Cd3SeTe2 (I-4m2), -3.6% uniaxial strain along [100]
functional: GGA-PBE
remark: doubtful: the gap is so narrow that the bands may be inverted
hole effective mass (harmonic mean over directions): 0.097 m0

B6P (R-3m), 1.5 GPa
functional: GGA-PBE
lattice parameter along the a axis: 5.977 angstrom
c: 11.81 angstrom
mass density: 2.613 g/cm^3
average distance from each atom to its closest neighbor: 1.763 angstrom
smallest first-neighbour distance of boron: 1.734 angstrom
longest B–neighbour distance in the first coordination sphere: 1.912 angstrom
expt.: B6P (R-3m) at ambient pressure: a = 5.989, c = 11.859 Å (powder X-ray diffraction); B6P (rhombohedral, R-3m) at ambient pressure: density = 2.6 g/cm³

15R-ZnS
functional: Stillinger-Weber (force field)
V/N: 20 Å3/atom
expt.: volume = 19.85 Å³/atom (15-layer polytype, diffraction)

NiSi (nickel silicide) (Pmmn)
functional: GGA-PBE
bulk modulus K: 170 GPa
expt.: bulk modulus = 162 GPa (powder, 300 K, diamond anvil cell XRD to 44 GPa)

intermetallic CoRhNiAl3 (P3m1), at the lattice parameters of IrRhNiAl3
functional: GGA-PBE
net magnetization: 0.1 μB/atom

intermetallic MnCo7 (Cmm2), +3% uniaxial strain parallel to [100]
functional: MEAM (force field)
strain energy: 6.250 meV/atom
σ_uniaxial (tensile > 0): 5.821 GPa

Ga8Se7S (P3m1), (0001)-plane biaxial strain: -0.5%
functional: PBE+D3(BJ)
relative change in the (0001) interplanar spacing: 0.315 %

LiCH3O3 (Pna21), -1.5% biaxial strain in the (001) plane
functional: MACE-MPA-0+D3(BJ) (machine-learned potential)
strain energy: 0.396 meV/atom
avg. in-plane stress (+ = tension): -0.429 GPa